* YNi2Ga2C (I4/mmm): DFT (PBEsol) D(E) averaged from about 0.2 eV below to about 0.2 eV above EF 0.465 states/eV per atom
* SnReSe4 (P2/m): rev-vdW-DF2 D(E) averaged from about 0.2 eV below to about 0.2 eV above EF 0.656 states/eV per atom, spin polarisation near the Fermi level 17.74 %, largest atomic spin magnetic moment 0.746 Bohr magnetons
* monoclinic ordered Ta0.5Nb0.5C (C2/m, No. 12), +1.6% uniaxial strain along [001]: DFT (PBEsol) D(E) averaged from about 0.2 eV below to about 0.2 eV above EF 0.347 states/eV per atom, E(ε) − E(0) 3.923 meV per atom, uniaxial stress σ (positive in tension) 7.604 GPa
* FeAl (Pm-3m), +2% biaxial strain in the (110) plane: DFT (PBEsol) D(E) averaged from about 0.2 eV below to about 0.2 eV above EF 1.105 states/eV per atom, average Fermi velocity 3.038 10⁵ m/s, spin polarisation near the Fermi level -75.59 %, largest atomic spin magnetic moment 0.753 Bohr magnetons, E(ε) − E(0) 11.23 meV per atom [experiment: unstrained FeAl (Pm-3m): ordered moment 0 μB (for Fe)]